Calculated properties

Formula	Space group	Case	Theory	Remark	Result	expt.
Ti₂AgAl₅	No. 3	-	r²SCAN	-	unit-cell parameter a 4.953 Å; unit cell dimension b 5.583 Å; lattice parameter c 4.963 Å; density 4.323 g/cm³; mean nearest-neighbour (NN) spacing 2.759 Å; β (conventional cell) 108.7 °	-
InGa₂AlSb₄	No. 6	-	PET-OMAD-S (machine-learned potential)	-	Debye temperature derived from elastic moduli 233.8 K	-
KGdIr₂S₆	No. 123	-	HSE06	-	theoretical Eg 0.00 eV	-
B1 AlN	-	-	PBE	-	GH 215.4 GPa; Hill-averaged Young's modulus 503.3 GPa; C11 426.7 GPa; C12 166.1 GPa; C44 301.6 GPa	AlN (P63mc): shear modulus = 128 GPa (isotropic average); AlN (hexagonal, P63mc): Young's modulus = 350 GPa (ceramic)
Ga₂S₃	No. 44	at 6 GPa	LDA	-	min. optical phonon freq. at Γ (imag. as negative) 83.30 cm⁻¹; one-third of the trace of the high-frequency dielectric tensor 7.278; isotropically averaged refractive index n(λ → ∞) 2.698	Ga2S3 (γ, F-43m) at ambient pressure: electronic permittivity = 5.8 (298 K, infrared reflectivity)
B6O	R-3m	-1.6% uniaxial strain along [1-100]	PBEsol	-	volume per atom 7.2 Å³/atom	unstrained B6O (R-3m): volume = 7.34 Å³/atom (diffraction)
chalcopyrite AgGaS₂	-	-	PBEsol	-	density 4.774 g/cm³; mean nearest-neighbour (NN) spacing 2.344 Å; unit-cell parameter a 5.657 Å; lattice parameter c 10.51 Å; average of the 4 shortest interatomic distances from the S site 2.397 Å	density = 4.58 g/cm³, a = 5.757 Å
RuPd₂Ni₃Si₃	No. 38	-	RPBE	doubtful: it includes the strain energy of another functional's geometry	E_form -0.50 eV atom⁻¹	-
Ge₇S₃Se₄	No. 160	R3m order with 43% unlike pairs	r²SCAN	doubtful: it includes the strain energy of another functional's geometry	E_form -0.16 eV atom⁻¹	-
Pb₂Nb₂O₇ pyrochlore	-	-0.8% biaxial strain in the (001) plane	LDA	-	theoretical Eg 1.04 eV	-
GaAlAs2	P-4m2	-3% biaxial strain in the (001) plane	PBEsol	-	volume per atom 22.1 Å³/atom	-
SnO2	Pbcn	on the lattice of TiO2	PBE	-	conduction-band effective mass 0.25 m_e	unstrained SnO2 (P42/mnm): electron mass = 0.3 m_e (density-of-states)